Computed values

r²SCAN+rVV10 run on SnSiO4 [Cmmm] (remark: doubtful: it includes the strain energy of another functional's geometry) finished: ΔH_f = -2.38 eV/atom
DFT-PBE run on RuWCN [#25] finished: ΔH_f = 0.27 eV/atom
DFT (LDA) run on InGaSeTe [P-3m1] finished: ΔH_f = -0.36 eV/atom
r²SCAN+D4 run on Cd₃S₃O₁₀ [#4] (remark: doubtful: it includes the strain energy of another functional's geometry) finished: ΔH_f = -1.48 eV/atom
r²SCAN+D3(BJ) run on Y₂Bi₂PCl [#156] finished: ΔH_f = -0.87 eV/atom
DFT-PBEsol run on Ta2WSi3 [Cmcm] finished: ΔH_f = 0.12 eV/atom
MACE-MPA-0+D3(BJ) (machine-learned potential) run on gallium scandium oxide Ga₃ScO₆ [#155] finished: ΔH_f = -2.47 eV/atom
DFT-PBEsol run on sodium lanthanum sulfide NaLaS₂ [#141] finished: ΔH_f = -1.86 eV/atom
DFT-PBE run on HgS [P3121] finished: ΔH_f = -0.42 eV/atom [expt.: formation enthalpy -58.2 kJ/mol (α (cinnabar), 298 K)]
SCAN run on ordered Ge₀.₅Si₀.₅O₂ [#30] (remark: doubtful: it includes the strain energy of another functional's geometry) finished: ΔH_f = -2.35 eV/atom
RPBE run on calcium niobium oxide CaNb₂O₆ [#146] (remark: doubtful: it includes the strain energy of another functional's geometry) finished: ΔH_f = -2.60 eV/atom [expt.: CaNb2O6 (Pbcn): formation enthalpy -2675.2 kJ/mol (298 K)]
PET-OMAD-S (machine-learned potential) run on ordered Ti₀.₅Zr₀.₅Si₂ [#22] finished: ΔH_f = -0.63 eV/atom
SevenNet-l3i5 (machine-learned potential) run on niobium bismuth oxide NbBiO₅ [#9] finished: ΔH_f = -1.59 eV/atom
AM05 run on La₇Ni₃ intermetallic [#186] (remark: doubtful: it includes the strain energy of another functional's geometry) finished: ΔH_f = -0.11 eV/atom
SCAN run on niobium germanide NbGe₂ [#139], initialized in the MoSi₂-type phase (remark: doubtful: it includes the strain energy of another functional's geometry) finished: ΔH_f = -0.34 eV/atom [expt.: NbGe2 (P6222): formation enthalpy -20.8 kcal/mol (298 K)]
DFT-PBEsol run on ordered Sn₀.₇₅Si₀.₂₅O₂ [#5] finished: ΔH_f = -1.85 eV/atom
DFT (LDA) run on ordered GeS₀.₂₅Te₀.₇₅ [#6] finished: ΔH_f = -0.13 eV/atom
DFT (LDA) run on ZnSbS [Pnma] finished: ΔH_f = -0.33 eV/atom
DFT-PBEsol run on sodium magnesium lanthanum antimonide NaMg₄LaSb₄ [#10] finished: ΔH_f = -0.61 eV/atom
DFT (r2SCAN) run on iridium platinum nickel silicide IrPtNi₂Si₄ [#6] (remark: doubtful: it includes the strain energy of another functional's geometry) finished: ΔH_f = -0.61 eV/atom
DFT-PBE run on ordered Si₀.₅Sn₀.₅ [#186] finished: ΔH_f = 0.16 eV/atom
PET-OMAD-S (machine-learned potential) run on PbPSe₃ [#14] finished: ΔH_f = -0.31 eV/atom
PBE+D3(BJ) run on gold selenide AuSe₃ [#123] finished: ΔH_f = 0.08 eV/atom
PBE+D4 run on indium gallium phosphide In₅GaP₆ [#156] (remark: doubtful: it includes the strain energy of another functional's geometry) finished: ΔH_f = -0.22 eV/atom
DFT-PBE run on yttrium tantalum oxide YTaO₄ [#115] finished: ΔH_f = -3.06 eV/atom [expt.: YTaO4 (M' monoclinic, P2/c): formation enthalpy -3.571 eV/atom (powder, 298 K, oxide melt solution calorimetry with literature oxide enthalpies)]
DFT-PBEsol run on HfMo2N3 [C2/m], C2/m order with 50% unlike pairs finished: ΔH_f = -0.92 eV/atom
PET-OMat-S (machine-learned potential) run on ordered Ta₀.₂Nb₀.₈P [#12] finished: ΔH_f = -0.58 eV/atom
LAK run on Co₃NiCu₃Ag intermetallic [#187] (remark: doubtful: it includes the strain energy of another functional's geometry) finished: ΔH_f = 0.29 eV/atom
DFT (r2SCAN) run on rubidium tin chloride Rb₂SnCl₆ [#225] (remark: doubtful: it includes the strain energy of another functional's geometry) finished: ΔH_f = -1.72 eV/atom [expt.: formation enthalpy -1529 kJ/mol (single crystal, 298 K)]
DFT-PBEsol run on strontium zirconium rhodium oxide Sr₃ZrRhO₇ [#107] finished: ΔH_f = -2.55 eV/atom
DFT-PBEsol run on lead aluminum niobium oxide Pb₂AlNbO₆ [#123] (remark: doubtful: it includes the strain energy of another functional's geometry) finished: ΔH_f = -2.26 eV/atom
DFT (LDA) run on zinc cadmium tin oxide Zn₂Cd₃Sn₃O₈ [#99] (remark: doubtful: it includes the strain energy of another functional's geometry) finished: ΔH_f = -1.13 eV/atom